First-principles data

Fe2MnPd (Fm-3m), at 5 GPa by MS-PBEl → V/N 12.8 Å³ per atom
C12H12S4 (P21/c), at 6 GPa by HSE06+D3(BJ) → V/N 8.1 Å³ per atom [measured: C12H12S4 (P21/c) at ambient pressure: volume 10.66 Å³/atom (296 K, diffraction)]
cadmium ferrite (CdFe2O4) (Imma) by PBEsol → lowest Γ-point phonon frequency excluding acoustic modes (imaginary reported as negative) -62.80 cm^-1
Co4Ga (I4/m), -3.6% biaxial strain in the (001) plane by r2SCAN (remark: doubtful) → V/N 11.0 Å³ per atom
ordered TiGa0.75Al0.25 (Pmm2) by PBEsol → lowest Γ-point phonon frequency excluding acoustic modes (imaginary reported as negative) 68.13 cm^-1
HfLaNO2 (Pmma) by r2SCAN → effective mass of electrons 0.56 m_e
Ag2CuAl4 (R3m), -3% biaxial strain in the (0001) plane by LDA → D(E) averaged from about 0.2 eV below to about 0.2 eV above E_F 0.291 states/eV per atom, half-trace of the in-plane stress tensor (compression negative) -5.617 GPa
MoS6SrW (C2/m) by r2SCAN → E_f -0.96 eV atom⁻¹
CrMoNi2Ti4 (P4/mmm) by SevenNet-l3i5 (machine-learned potential) → elastic modulus C44 38.31 GPa, Hill-averaged Poisson ratio 0.387, longitudinal sound speed in the polycrystalline material 5.790 km s⁻¹, polycrystalline transverse sound velocity 2.484 km s⁻¹, θ_D^el 344.7 K
LiCdInTe2Se (P1), P1 order with 50% unlike pairs by PET-OMAD-S (machine-learned potential) → E_f -0.57 eV atom⁻¹
MgO6SbV (Cm) by r2SCAN → E_f -2.23 eV atom⁻¹
AgCoCuSn (Pmmm), +3% shear strain between [010] and [100] by optB88-vdW (remark: without LO-TO splitting) → ω_max(Γ) 211 cm^-1